PBEsol gives rhombohedral nickel monoxide (#166) ((112̄0)-plane biaxial strain: +1%) a lattice strain Δd/d_0 of the (112̄0) planes of -1.068 %.
PBE gives monoclinic ordered Sn₀.₄Ge₀.₆Te (#12) a ΔH_f of -0.15 eV atom⁻¹.
PBE predicts that sudburyite (PdSb) (P63/mmc) (remark: without LO-TO splitting) has a highest optical phonon frequency at Γ of 187 cm-1.
PBE predicts that rhombohedral silver chromium diselenide (#166) (at the lattice parameters of NaCrSe₂) has a total magnetic moment per atom of 0.75 μB/atom. When unstrained AgCrSe2 (hexagonal delafossite-type, polar R3m) is measured, the saturation moment per atom is 0.7 μB (single crystal, in a saturating field, pulsed-field magnetization).
SevenNet-0 (machine-learned potential) predicts that alpha-LiAlO2 (R-3m) (+2% biaxial strain in the (0001) plane) has an atomic volume of 8.6 Å³/atom. In the lab, unstrained LiAlO2 (P41212) shows a volume of 10.43 Å³/atom (345 K, diffraction).
PET-OMAD-S (machine-learned potential) gives trigonal ordered HgS₀.₂₅Se₀.₂₅Te₀.₅ (#156) a B_0 of 45 GPa.
r²SCAN+rVV10 predicts that β-trisilicon tetranitride (#176) (initialized in the P63 phase) has a total energy with respect to the P63/m structure of 0.00 meV/atom.
PET-OMAD-S (machine-learned potential) gives a freestanding sheet of BiInSTe₂ a wavenumber of the lowest-lying optical phonon at the Brillouin zone centre (negative if imaginary) of 27.34 cm-1.
r2SCAN gives Fe2IrNi3B6 (Amm2) (remark: doubtful: it includes the strain energy of another functional's geometry) a ΔH_f of -0.22 eV atom⁻¹.
PBE+D3(BJ) gives monoclinic AgSbCl₄ (#12) (+3% biaxial strain parallel to (100), zero out-of-plane strain) an effective mass of electrons of 0.81 m0.
LDA predicts that monoclinic GeC₃O₈ (#5) (ε_[100] = +1%, uniaxial) has an effective mass of electrons of 1.01 m0.
r²SCAN+rVV10 predicts that trigonal H₂CoO₂ (#164) ((0001)-plane biaxial strain: -1.5%) has a spin polarisation of the electronic states near the Fermi level of -100 %, a maximum local spin moment of 2.703 μB, an energy difference ΔE with respect to the unstrained lattice of 1.701 meV/atom and an average in-plane normal stress (+ tensile, − compressive) of -2.606 GPa.
MACE-MPA-0 (machine-learned potential) predicts that zinc blende Sn₀.₅Ge₀.₅ (under an applied pressure of 2 GPa) (remark: without LO-TO splitting) has a highest optical phonon frequency at Γ of 209 cm-1.
PBE gives a freestanding sheet of ordered As₂S₀.₅Se₂.₅ an effective mass of electrons of 0.11 m0.
PBE gives rhombohedral ordered In₀.₇₅Al₀.₂₅Sb₀.₇₅As₀.₂₅ (#160) a ρ_calc of 5.101 g cm⁻³, an average nearest-neighbour interatomic distance of 2.678 Å, a length of lattice vector a of 9.088 Å, a lattice constant c of 11.08 Å and a ⟨d⟩ from the Sb site to its 4 NNs of 2.814 Å.
PBEsol predicts that hexagonal Ti₅Ge₃ (#193) (ε_[0001] = -3%, uniaxial) has a length of lattice vector a of 7.528 Å, a lattice constant c of 4.994 Å, a ρ_calc of 6.195 g cm⁻³, an average nearest-neighbour interatomic distance of 2.556 Å, a shortest Ge–neighbor distance in the first coordination shell of 2.575 Å and a maximum first-shell bond length around germanium of 2.994 Å. In the lab, unstrained Ti5Ge3 (Mn5Si3 type, P63/mcm) shows a = 7.537, c = 5.223 Å (X-ray diffraction).